{"compound": "orthorhombic CMoW", "space_group": "P2₁2₁2, no. 18", "method": "PET-MAD-S 1.6 (machine-learned potential)", "volume per atom [A^3/atom]": 12.4}
{"compound": "monoclinic Mg₄O₇Zn₃", "space_group": "C2/m, no. 12", "method": "r2SCAN+rVV10", "volume per atom [A^3/atom]": 9.4}
{"compound": "tetragonal NbO₄Ti", "space_group": "P4/mmm, no. 123", "method": "MACE-MPA-0 (machine-learned potential)", "volume per atom [A^3/atom]": 10.2}
{"compound": "tetragonal InN₄ScY₂", "space_group": "P4mm, no. 99", "method": "DFT-PBEsol", "volume per atom [A^3/atom]": 13.2}
{"compound": "monoclinic AsNb₄P₃", "space_group": "C2, no. 5", "method": "DFT-PBEsol", "volume per atom [A^3/atom]": 15.9}
{"compound": "Cs2Se3", "space_group": "Cmc21", "lab value": "volume 37.86 Å³/atom (diffraction)", "method": "DFT-PBE", "volume per atom [A^3/atom]": 40.4}
{"compound": "tetragonal CsF₄H₂K", "space_group": "I422, no. 97", "method": "PET-MAD-S 1.6 (machine-learned potential)", "volume per atom [A^3/atom]": 16.2}
{"compound": "2H-AlAuO₂", "method": "MACE-MPA-0 (machine-learned potential)", "volume per atom [A^3/atom]": 11.5}